Calculated properties

Crystal, Symmetry, System, Functional, Result
Sc4TiN5, "C2/m, monoclinic", -, "r²SCAN, harmonic", "lowest optical phonon at Γ (negative if imaginary) by r2SCAN 195 cm⁻¹; highest phonon at Γ without the LO shift by r2SCAN 620 cm⁻¹; lowest phonon among the waves that double the cell (negative if imaginary) by r2SCAN 136 cm⁻¹; most imaginary phonon (negative, or 0 if there is none) by r2SCAN 0 cm⁻¹; top of the phonon spectrum by r2SCAN 654 cm⁻¹; mean phonon frequency by r2SCAN 390 cm⁻¹"
Sc3Ni2Ga9, "Immm, orthorhombic", -, r²SCAN+rVV10, density 6.62 g/cm³; energy above competing phases 27 meV/atom; cohesive energy 4.11 eV/atom; states at Fermi level 0.35 per eV per atom
YPd5Sn, P4/mmm, -, r²SCAN+rVV10, shear modulus 50 GPa; Young's modulus 134 GPa
T′-La2CuO4, "I4/mmm, tetragonal", -, r2SCAN meta-GGA, energy of formation -2.87 eV per atom
Li2B, "Cmcm, orthorhombic", -, r2SCAN meta-GGA, net moment 0.00 μB per atom
HfTiPd6, "P63/mmc, hexagonal", -, MS2, energy of formation -0.77 eV per atom
SrCoRuO5, "C2/c, monoclinic", "neutral oxygen vacancy, O-rich conditions", r2SCAN meta-GGA, defect formation energy 2.72 eV
AlAsO4, "I-4, tetragonal", -, r²SCAN+rVV10, net moment 0.00 μB per atom
TaMo2O6, P42/mnm, -, r2SCAN meta-GGA, energy of formation -2.38 eV per atom
PbNi(BO3)2, "R-3, rhombohedral", (10-14) surface plane, "HSE06, as a correction to r²SCAN+U+rVV10", ionisation energy by HSE06 8.27 eV; electron affinity by HSE06 at the most stable face 5.33 eV
yavapaiite-type BaGe(PO4)2, C2/m, -, "an estimate of Ce³⁺'s light (r²SCAN+U ΔSCF and a learned potential's force constants, scaled to measurement)", estimated energy of Ce³⁺'s 5d-4f emission 4.00 eV
2H-NbS2, P63/mmc, -, r²SCAN+rVV10, shear modulus 33 GPa; Young's modulus 81 GPa
PTe16Se7O56, "Cm, monoclinic", -, HSE06+D3, energy of formation -0.88 eV per atom
Cs8Cd7In8ReF48, "Cm, monoclinic", -, r2SCAN meta-GGA, bulk modulus 33 GPa
ZnZr8N4, "I4/m, tetragonal", (110) surface plane, DFT (PBEsol), surface energy 1.92 J/m²
MgAgSb, "F-43m, cubic", (210) surface plane, r2SCAN meta-GGA, surface energy 0.70 J/m²
MoMn2P12, "C2/c, monoclinic", -, HSE06 hybrid DFT, theoretical band gap 0.76 eV
Sr2ZnWO6, P21/c, interstitial Sr, the study of a defect in HSE06 (with r²SCAN's lattice and size correction), "defect's deepest level by HSE06, from the nearer band edge 0.85 eV"
Pd2Ag2Al, "I4/mmm, tetragonal", -, r2SCAN meta-GGA, density 9.76 g/cm³; energy above competing phases -1 meV/atom; cohesive energy 4.00 eV/atom; states at Fermi level 0.23 per eV per atom
IrSi64, R-3m, (0001) surface, r2SCAN meta-GGA, surface energy 1.55 J/m²
Ca2ZnGe2, "C2/m, monoclinic", -, r2SCAN meta-GGA, net moment 0.00 μB per atom
Cu2GeSeS2, "Cc, monoclinic", -, "the study of doping limits (r²SCAN, against HSE06's band edges)", p-type doping limit above the valence-band top -0.43 eV; n-type doping limit below the conduction-band bottom 0.189 eV
TbAs3Se6, "P21/m, monoclinic", -, r²SCAN+rVV10, energy of formation -0.62 eV per atom
Zr4SnSi7, P-1, -, r2SCAN meta-GGA, shear modulus 87 GPa; Young's modulus 211 GPa